Simulation summary

Boltzmann equation in PET-MAD, on a structure that the potential relaxed and DFT didn't predicts that KBaSr3MgAsTe4 (P4/nmm) (temperature: 300) has a mean lattice thermal conductivity at 300 K by the Boltzmann equation in a learned potential of 2.87 W/(m K), a lattice thermal conductivity in its best direction at 300 K by the Boltzmann equation in a learned potential of 3.78 W/(m K), a lattice thermal conductivity in its worst direction at 300 K by the Boltzmann equation in a learned potential of 1.06 W/(m K), a ratio of the best direction's lattice thermal conductivity to the worst's at 300 K by the Boltzmann equation in a learned potential of 3.56, a mean lattice thermal conductivity with one isotope of each element at 300 K by the Boltzmann equation in a learned potential of 2.92 W/(m K) and a mean width of the phonons, as a share of their frequency, at 300 K by the Boltzmann equation in a learned potential of 2.13 %.
r²SCAN+rVV10 predicts that hexagonal Mo3Al2N6 (No. 193) has an energy of formation of -1.04 eV per atom.
r²SCAN+rVV10 predicts that tetragonal In4LiP3Te2 (No. 119) (temperature: 300) has a lattice thermal conductivity along c at 300 K by the Boltzmann equation in r2SCAN of 2.85 W/(m K).
DFT (r2SCAN) gives monoclinic Zr2AlSc2N5 (No. 12) a volume of 11.1 Å³ per atom.
r²SCAN+rVV10 predicts that orthorhombic AlGe2Si2As (No. 31) has a Debye mean of the sound speeds of 4.18 km/s, a highest sound speed in any direction of 6.74 km/s, a lowest sound speed in any direction of 3.22 km/s, an acoustic impedance of a polycrystal of 24.6 MRayl and a least lattice thermal conductivity at 300 K by Cahill's model of 0.88 W/(m K).
DFT (r2SCAN) gives tetragonal PdRhMg4 (No. 97) a shear modulus of 31 GPa and a Young's modulus of 79 GPa.
r²SCAN+rVV10 gives tetragonal AlTlSe2 (No. 140) a net moment of 0.00 μB per atom.
DFT (r2SCAN) gives orthorhombic BaSi2 (No. 62) a net moment of 0.00 μB per atom.
Eliashberg theory (on r²SCAN's linear response, with PBEsol's spin-orbit correction) gives orthorhombic PaGe2 (No. 65) (spin-orbit: if heavy) a coherence length without defects of 167 nm and a product of λ and the phonons' mean square energy in r2SCAN, with any correction for spin-orbit coupling of 134 meV².
DFT (r2SCAN) gives tetragonal CoSrSiH (No. 129) an energy above competing phases of 38 meV/atom and a states at Fermi level of 0.28 per eV per atom.
an index that was given by hand gives cubic Pd3CaO4 (No. 223) (gap: HSE06, wavelength: 193, period: 100, width: 30, height: 150) (remark: with an index that was given by hand) a wire-grid extinction ratio at 193 nm of 48.5 dB, a wire-grid transmittance at 193 nm of 28 %, a film's refractive index n at 193 nm of 2.19 and a film's extinction coefficient k at 193 nm of 1.14.
DFT (r2SCAN) gives BaPd (P63/mmc) a ratio of the second-greatest to the greatest of the three principal plasma energies of 1, a share of sunlight that a flat surface absorbs of 56 %, a transmittance of daylight through a film 10 nm thick of 45 %, a plasmonic quality −ε1/ε2 at 633 nm of 0.00, a reflectance at 633 nm of 43 % and a contrast of the reflectance between polarisations at 633 nm of 24 points.
When Ag2BaGeS4 (I-42m) is measured, the volume is 23.36 Å³/atom (diffraction). hybrid DFT (HSE06) gives tetragonal Ag2BaGeS4 (No. 121) a volume of 23.9 Å³ per atom.
Boltzmann equation in PET-OMat, on a structure that the potential relaxed and DFT didn't predicts that cubic HfCu6O8 (No. 225) (temperature: 300, grain: 50) has a mean lattice thermal conductivity at 300 K by the Boltzmann equation in a learned potential of 8.40 W/(m K), a lattice thermal conductivity in its best direction at 300 K by the Boltzmann equation in a learned potential of 8.40 W/(m K), a lattice thermal conductivity in its worst direction at 300 K by the Boltzmann equation in a learned potential of 8.40 W/(m K), a ratio of the best direction's lattice thermal conductivity to the worst's at 300 K by the Boltzmann equation in a learned potential of 1.00, a mean lattice thermal conductivity with one isotope of each element at 300 K by the Boltzmann equation in a learned potential of 8.47 W/(m K) and a mean width of the phonons, as a share of their frequency, at 300 K by the Boltzmann equation in a learned potential of 2.33 %.
DFT-PBEsol predicts that Ti3C2Se (P-3m1) has a net moment of 0.00 μB per atom.
perturbation theory (r²SCAN) predicts that NaAgIn2Se4 (R-3m) (temperature: 600, bands: hse06, carriers: holes, doping: 19) has an electronic permittivity, as AMSET was given it of 8.7.
r²SCAN+rVV10 predicts that orthorhombic Ir2Te5 (No. 58) has an energy of formation of -0.26 eV per atom.
r²SCAN+rVV10 gives monoclinic Zn5Cd3Br16(12-1) (No. 5) a surface energy of 0.24 J/m².
a model fitted to full electron-phonon transport (PBEsol, on bands fitted to HSE06's, with spin-orbit coupling) gives tetragonal SnAl2ZnAs4 (No. 82) (carriers: electrons) (remark: not converged) a peak power factor with electrons of 43 μW/(cm K²).
DFT (r2SCAN) predicts that monoclinic TiMnGdNaO6 (No. 7) has a density of 5.93 g/cm³, an energy above competing phases of 21 meV/atom and a cohesive energy of 5.89 eV/atom.
r²SCAN+D4 predicts that rhombohedral Ga2HgTe2 (No. 166) has a volume of 31.8 Å³ per atom.
hybrid DFT (HSE06) predicts that tetragonal GaHg2CuTe4 (No. 111) has a theoretical band gap of 0.50 eV.
When Al2O3 (phase not stated) is measured, the refractive index is 1.768 (wavelength and polarisation not clearly stated). When Al2O3 (sapphire, R-3c) is measured, the size of the birefringence is 0.0081 (single crystal, at 600 nm). HSE06, of the electrons alone, at long wavelengths gives monoclinic Al2O3 (No. 8) a refractive index of 1.676 and a birefringence of 0.035.
linear response in r²SCAN predicts that tetragonal Zn2Zr5 (No. 139) (spin-orbit: if heavy) has an electron-phonon coupling λ of 0.78.
Boltzmann equation in PET-MAD, on a structure that the potential relaxed and DFT didn't gives orthorhombic Be2ZnTe3 (No. 36) (temperature: 300) a share of the lattice thermal conductivity that is tunnelling between modes at 300 K by the Boltzmann equation in a learned potential of 0.49 %, a share of the heat-carrying phonons' scattering that is by four-phonon collisions at 300 K by the Boltzmann equation in a learned potential of 7.2 %, a free path beyond which half of the heat is carried at 300 K by the Boltzmann equation in a learned potential of 226.8 nm, a lattice thermal conductivity along a at 300 K by the Boltzmann equation in a learned potential of 15.48 W/(m K), a lattice thermal conductivity along b at 300 K by the Boltzmann equation in a learned potential of 17.55 W/(m K) and a lattice thermal conductivity along c at 300 K by the Boltzmann equation in a learned potential of 19.78 W/(m K).
DFT (r2SCAN) gives trigonal Sc6N7 (No. 164) a shear modulus of 145 GPa and a Young's modulus of 351 GPa.
G0W0 with spin-orbit coupling gives ZnBe2S3 (Imm2) a theoretical band gap of 4.61 eV.
DFT-PBEsol predicts that tetragonal AuCu3BaTe2 (No. 129) has a volume of 21.5 Å³ per atom.
DFT (r2SCAN) gives cubic Zn2Cu9Si2(211) (No. 217) a surface energy of 1.47 J/m².
AMSET without the carriers' screening of phonons (r²SCAN's bands fitted to HSE06's, with spin-orbit coupling) predicts that orthorhombic Cu2SiTe3 (No. 62) (temperature: 900, bands: hse06, carriers: holes, doping: 19) has a mobility of holes at 900 K by AMSET of 54 cm²/(V s), a mobility of holes at 900 K by AMSET along the second-best axis of 51 cm²/(V s), a share of polar phonons in the pure crystal's scattering of holes at 900 K of 84 %, a rate at which polar phonons scatter holes in the pure crystal at 900 K of 39.5 per ps, a mobility with 10¹⁹ holes per cm³ at 900 K by AMSET of 38 cm²/(V s) and a conductivity with 10¹⁹ holes per cm³ at 900 K by AMSET of 62 S/cm.
DFT (r2SCAN) gives monoclinic FeCaO3(101) (No. 11) an ionization potential of 4.61 eV.
DFT (r2SCAN) predicts that orthorhombic RhTe2 (No. 62) has an energy of formation of -0.44 eV per atom.